DFT results

DFT-PBE predicts that CsPbClI$_{2}$ (Pmmm) has a lowest optical phonon at the zone centre (negative if imaginary) of -30.53 cm⁻¹.
PBE+D3(BJ) gives Ga$_{2}$TeSe (Cm) (+1.5% shear deformation between [100] and [010]) a density of states within about 0.2 eV of the Fermi level of 0.016 states/eV per atom, an energy relative to the unstrained cell of 0.475 meV/atom and a shear stress of 0.382 GPa.
DFT-PBE predicts that Sr$_{2}$TiPbO$_{6}$ (P4/mmm) has a calculated smallest direct gap of 0.814 eV.
DFT-PBE gives TaNbO4 (Cmmm) a volume of 12 Å³ per atom.
PBE+D3(BJ) gives SnReS$_{2}$Te$_{2}$ (P$\bar{6}$m2) a density of states within about 0.2 eV of the Fermi level of 0.514 states/eV per atom, a spin polarisation near the Fermi level of 12.15 % and a largest spin moment on one atom of 0.344 μB.
DFT-r2SCAN predicts that Mn$_{3}$AlGe (Pm$\bar{3}$m) (10 GPa) has a net magnetic moment of 2.1 μB per atom.
DFT-PBE predicts that ScCr$_{4}$Sb$_{2}$ (P4$_{2}$nm) has a net magnetic moment of 0.0 μB per atom.
MACE-MPA-0+D3(BJ) (machine-learned potential) predicts that Hf$_{3}$ZrO$_{8}$ (P$\bar{4}$3m) has a formation energy of -3.7 eV per atom.
GFN1-xTB (tight binding) gives GeSi3 (C2) (-4.5% biaxial strain in the (001) plane) (remark: without LO-TO splitting) a highest zone-center phonon frequency of 506 cm⁻¹. Experiment gives Si0.75Ge0.25 (diamond-type random alloy, Fd-3m) a highest zone-centre phonon of 502 cm⁻¹ (film, 300 K, Raman scattering).
rVV10 gives VReTe4 (P-6m2) (at 0.5 GPa) a net magnetic moment of 0.2 μB per atom.
SevenNet-l3i5 (machine-learned potential) gives ThOSe (P4/nmm) a bulk modulus of 113 GPa.
DFT-PBE predicts that ZrNF (P4$_{2}$/mmc) (remark: doubtful: it includes the strain energy of another functional's geometry) has an energy relative to the F-43m order of 277.0 meV/atom.
DFT-PBE gives WAl$_{2}$ (I4$_{1}$/amd) (4 GPa) a volume of 15 Å³ per atom.
DFT-PBE gives Ta2CrN3 (P-6m2) (at 4 GPa) (remark: doubtful) a density of states within about 0.2 eV of the Fermi level of 0.439 states/eV per atom.
PBE+D3(BJ) gives Ga$_{4}$TeSe$_{2}$S (P3m1) a hole mass (harmonic mean over directions) of 0.270 m_e, a shear modulus (Hill average) of 18.91 GPa, a Young's modulus (Hill average) of 46.99 GPa, an elastic constant C11 of 88.40 GPa and an elastic constant C12 of 22.67 GPa.
GFN1-xTB (tight binding) predicts that In$_{2}$GaAlN$_{4}$ (P3m1) has a volume of 15 Å³ per atom.
PET-MAD-S 1.6 (machine-learned potential) predicts that Ta$_{2}$Nb$_{3}$P$_{5}$ (P$\bar{6}$m2) (remark: without LO-TO splitting) has a highest zone-center phonon frequency of 405 cm⁻¹.
DFT-PBEsol gives InAl$_{2}$As$_{3}$ (C222) (uniaxial [010] strain of -1.6%) an energy relative to the unstrained cell of 1.240 meV/atom and a uniaxial stress, positive in tension of -0.961 GPa.
revPBE gives CaMn2As2 (P-3m1) (+2% biaxial strain in the (0001) plane) (remark: doubtful) a density of states within about 0.2 eV of the Fermi level of 0.147 states/eV per atom.
DFT-PBE predicts that rhombohedral Bi (R-3m) (remark: without LO-TO splitting) has a highest zone-center phonon frequency of 101 cm⁻¹. In the lab, it shows a highest zone-centre phonon of 90 cm⁻¹ (rhombohedral, single crystal, 300 K, Raman scattering).
WC predicts that In$_{2}$GaAlO$_{6}$ (P$\bar{6}$m2) has a mean electron effective mass of 0.22 electron masses.
LAK gives SiC (P6$_{3}$mc) (ε$_{biax}$ = +1% in the (0001) plane) a mean electron effective mass of 0.49 electron masses. Experimentally, unstrained SiC (phase not stated) has an electron mass of 0.6 m_e.
DFT-r2SCAN gives corundum-type Rh$_{2}$O$_{3}$ (1.5 GPa) a calculated band gap of 1.0 eV. When Rh2O3 (I, R-3c) at ambient pressure is measured, the band gap is 1.4 eV.
DFT-PBE gives Pt$_{10}$In$_{2}$CS (Pmmm) a formation energy of 0.0 eV per atom.
MACE-MPA-0 (machine-learned potential) predicts that AgAu$_{4}$In (P$\bar{6}$m2) has an elastic constant C11 of 106.2 GPa, an elastic constant C12 of 117.7 GPa, an elastic constant C13 of 66.34 GPa, an elastic constant C33 of 186.4 GPa and an elastic constant C44 of -0.86 GPa.
DFT-PBEsol predicts that Hf3ZrC2N2 (I4/mmm) (-2.25% biaxial strain in the (001) plane, other dimensions held) has a density of states within about 0.2 eV of the Fermi level of 0.213 states/eV per atom, an energy relative to the unstrained cell of 28.62 meV/atom and a mean in-plane stress, positive in tension of -18.04 GPa.
PBE+U predicts that GeZrO$_{3}$ (Amm2) has a calculated smallest direct gap of 3.016 eV.
DFT-PBE predicts that WMo$_{3}$ (P2/m) (uniaxial [100] strain of +1.5%) has a volume of 16 Å³ per atom.
PBE+D3(BJ) gives W2S3Te (Pmc21) (-2.4% uniaxial strain along [100]) a static dielectric constant of 13.
PBE0 predicts that rock salt SrS has a calculated band gap of 4.7 eV. As measured, SrS (Fm-3m) has a band gap of 4.1 eV.
DFT-PBEsol gives zinc blende InP (F$\bar{4}$3m) (ε$_{biax}$ = -1.5% in the (001) plane) a volume of 25 Å³ per atom. Measurements on unstrained InP (F-43m) find a volume of 25.03 Å³/atom (diffraction).
SevenNet-l3i5 (machine-learned potential) gives Ba$_{2}$ZrVS$_{6}$ (P$\bar{3}$m1) (remark: without LO-TO splitting) a highest zone-center phonon frequency of 367 cm⁻¹.